Computed values

Within LAK, YSc2AlN4 (P1, No. 1) (remark: doubtful: it includes the strain energy of another functional's geometry) is found to have a formation energy of -1.68 eV per atom.
Within LDA, Ag2BiAsO6 (R3, No. 146) (using the Ag2BiSbO6 cell parameters) (remark: doubtful) is found to have a density of states within about 0.2 eV of the Fermi level of 0.246 states/eV per atom.
ZrTi2VC4 (Pmmm) (-2.4% biaxial strain in the (001) plane) was studied in vdW-DF-cx, where its density of states within about 0.2 eV of the Fermi level equals 0.299 states/eV per atom, its energy relative to the unstrained cell equals 22.06 meV/atom and its mean in-plane stress, positive in tension equals -14.75 GPa.
Y3TlZnP4 (P-43m) (-0.8% biaxial strain in the (001) plane) was studied in PBE (remark: without LO-TO splitting), where its highest zone-center phonon equals 300 cm⁻¹.
wurtzite CdS (P63mc) was studied in PBEsol, where its hole mass (harmonic mean over directions) equals 0.325 m_e. As measured, it has a hole mass of 0.8 m_e (density-of-states).
MgCd4Se2Te3 (I-4m2, No. 119) (+1.5% strain along [110], no Poisson relaxation) was studied in PBEsol, where its calculated smallest direct gap equals 0.660 eV.
MnAuP (P-62m) (on the lattice of MnNiP) was studied in rev-vdW-DF2, where its density of states within about 0.2 eV of the Fermi level equals 0.496 states/eV per atom, its spin polarisation near the Fermi level equals -62.15 % and its largest spin moment on one atom equals 1.379 μB.
Within revPBE, KZnP (P63/mmc) (-1% biaxial strain in the (0001) plane) is found to have a lowest optical phonon at the zone centre (negative if imaginary) of 49.41 cm⁻¹.
Al4AsP3 (P-43m, No. 215) was studied in GW (G0W0 from PBE), where its calculated smallest direct gap equals 1.962 eV.
BaPbZr2O6 (Cm, No. 8) was studied in PBEsol, where its volume equals 14.5 Å³ per atom.
Within SevenNet-0 (machine-learned potential), Pb2ZrTiO6 (P4/mmm, No. 123) (remark: without LO-TO splitting) is found to have a highest zone-center phonon of 713 cm⁻¹.
MgSnO2 (P4mm, No. 99) was studied in PBEsol+D3(BJ), where its formation energy equals -1.85 eV per atom.
Lu4TiO4Se4 (C2/m) was studied in MACE-MPA-0 (machine-learned potential), where its bulk modulus equals 80 GPa.
WMoS4 (P-6m2, No. 187) was studied in r2SCAN+D3(BJ), where its calculated band gap equals 0.97 eV. Measurements on WMoS4 (alloy, P63/mmc) find a band gap of 1.4 eV (photoluminescence at ambient conditions).
Within PBE, CsW3O9 (P6/mmm, No. 191) is found to have a volume of 14.4 Å³ per atom.
Li2AuGa (F-43m) was studied in PBE, where its volume equals 15.1 Å³ per atom. When it is measured, the volume is 14.81 Å³/atom (diffraction).